First-principles data

mBEEF predicts that a (111)-oriented surface of CrIr3 intermetallic in #221 (t_film = 8.7 Å) has a near-Fermi-level density of states (DOS, window half-width ≈ 0.2 eV) of 1.054 states/eV per atom, a spin polarisation in the vicinity of the Fermi level of 1.78 % and a max. atomic spin moment ms of 2.830 Bohr magnetons.
N12 predicts that a (001)-oriented surface of iron aluminum silicide (Fe8Al2Si) in #12 (t_film = 10.6 Å) has an electron work function of 4.0 eV.
PBEsol+DMFT gives pyrite-type ruthenium dioxide a maximum PM-phase persistent d-shell moment of 0.521 Bohr magnetons and a highest instantaneous on-site magnetic moment of the d electrons of 1.677 Bohr magnetons.
PBEsol gives a (11-20)-oriented surface of NiCu3 intermetallic in #166 (t_film = 6.2 Å) a near-Fermi-level density of states (DOS, window half-width ≈ 0.2 eV) of 0.764 states/eV per atom.
PBEsol gives the (111) surface of Te in Pm-3m (10.9 Å film) (remark: doubtful) an electron work function of 5.3 eV. Experimentally, Te (P3121) has a work function of 4.7 eV (contact potential).
MACE-MPA-0 (machine-learned potential) predicts that iodine incorporated on the selenium sublattice (site 3 of 4) in lead tin selenide (Pb2SnSe3) in #10 (on 1 of 12 sublattice sites) has an energy of substitution of 0.2 eV.
r2SCAN gives yttrium zirconium bismuth antimonide (Y4Zr4Bi3Sb) in #38 a calculated VBM–CBM gap of 0.0 eV.
SevenNet-0 (machine-learned potential) predicts that SrCaHfBiO6 in #8 (remark: doubtful: the cell and its end members may not have kept one structure) has a mixing enthalpy with respect to C2/m Ca2HfBiO6 and C2/m Sr2HfBiO6 of 3.822 meV/atom.
r2SCAN predicts that ordered Ga0.4Al0.6P (100) in #5 (t_film = 8.6 Å) has a CBM depth below vacuum of 4.6 eV.
PBEsol predicts that Zr4AlN2 in Cmcm (remark: doubtful: it relaxed to a cell whose proportions differ from the given one's by over 8%) has a near-Fermi-level density of states (DOS, window half-width ≈ 0.4 eV) of 0.411 states/eV per atom.
vdW-DF-cx gives Ca2Cu3 in P-3m1 (remark: without LO-TO splitting) a highest Γ-point phonon frequency of 251 1/cm.
MGGAC predicts that a (110)-oriented surface of barium tantalum oxide (Ba2Ta2O7) in #12 (t_film = 12.4 Å) has a CBM depth below vacuum of 1.7 eV.
HSE06 gives a (010)-oriented surface of FePd3Cu intermetallic in #63 (t_film = 8.9 Å) a near-Fermi-level density of states (DOS, window half-width ≈ 0.2 eV) of 0.253 states/eV per atom, a spin polarisation in the vicinity of the Fermi level of -32.35 % and a max. atomic spin moment ms of 3.812 Bohr magnetons.
r2SCAN gives CaNi3CuAg intermetallic in #38 a mean atomic volume of 15 Å3/atom.
B1WC gives cadmium incorporated on the gallium sublattice (site 2 of 2) in beta-gallium(III) selenide in #9 (on 1 of 20 sublattice sites) a calculated width of the largest electronic gap close to EF of 1.331 eV, a net spin magnetic moment per cell of 1 Bohr magnetons and a max. atomic spin moment ms of 0.260 Bohr magnetons. Experiment gives undoped Ga2Se3 (Cc) a band gap of 2.28 eV (optical absorption edge).
r2SCAN predicts that CoPdNi2 intermetallic in #160 has a formation energy from the elements of 0.1 eV/atom.
HSE06 predicts that vanadium incorporated on the uranium sublattice in cesium uranate (Cs2UO4) in #139 (on 1 of 5 sublattice sites) (remark: doubtful: it includes the strain energy of another functional's geometry) has an energy of substitution of 6.7 eV.
TM gives a (100)-oriented surface of MgZn2Al2 intermetallic in #139 (t_film = 5.8 Å) (remark: doubtful) a near-Fermi-level density of states (DOS, window half-width ≈ 0.2 eV) of 0.495 states/eV per atom.
r2SCAN gives silicon incorporated on the germanium sublattice in potassium gold germanide (K4Au7Ge2) in #166 (on 1 of 4 sublattice sites) an energy of substitution of -0.2 eV.
HISS predicts that a (111)-oriented surface of BaBi3 intermetallic in #221 (t_film = 8.8 Å) has a calculated VBM–CBM gap of 0.0 eV.
MGGAC gives a free-standing 2D crystal of hafnium disulfide (HfS2) in #166 (N = 4 layers) a CBM depth below vacuum of 5.3 eV.
r2SCAN+SOC predicts that a (10-10)-oriented surface of magnesium rhodium silicide (Mg2RhSi) in #194 (t_film = 3.6 Å) (remark: doubtful) has a near-Fermi-level density of states (DOS, window half-width ≈ 0.2 eV) of 0.319 states/eV per atom.
PBEsol gives RbK2TeH in #123 a bulk elastic modulus of 16 GPa.
PBEsol predicts that tin incorporated on the aluminum sublattice (14-fold site) in Ti2Co4Al3 intermetallic in #164 (on 1 of 12 sublattice sites) has a near-Fermi-level density of states (DOS, window half-width ≈ 0.4 eV) of 0.701 states/eV per atom, a net spin magnetic moment per cell of 5.244 Bohr magnetons and a max. atomic spin moment ms of 0.616 Bohr magnetons.